crystal	space group	system	functional	ionization potential [eV]	measured
orthorhombic LuFeO₃	-	(121) slab	r2SCAN+U	6.19	-
KBiSe₂	Fd-3m	(100) slab	r2SCAN+rVV10	4.74	-
Bi14PdBr16	P-1	(1-10) surface	r2SCAN+rVV10	6.07	-
ZrSn2N4	Imma	(110) surface	r2SCAN+rVV10	5.21	-
cubic perovskite strontium titanium trioxide	-	(211) slab	r2SCAN	6.66	SrTiO3 (cubic perovskite, Pm-3m): ionisation energy = 7.5 eV ((001) face, photoelectron spectroscopy)
PdSiB₂O₆	I-42d	(110) slab	r2SCAN+rVV10	7.28	-
Na3ScF6	Ia-3	(111) surface	r2SCAN+rVV10	8.44	-
Tl2TiF6	R-3m	(01-12) surface	r2SCAN	7.73	-
Al₂VO₄	Imma	(101) slab	r2SCAN	4.40	-
BiGeSbO6	P312	(0001) surface	r2SCAN	5.53	-
Ba2In2Te3	R-3m	(10-17) surface	r2SCAN+rVV10	3.62	-
Pb₂Bi₂Cu₂O₄TeSe	Pmma	(001) slab	r2SCAN+rVV10	2.67	-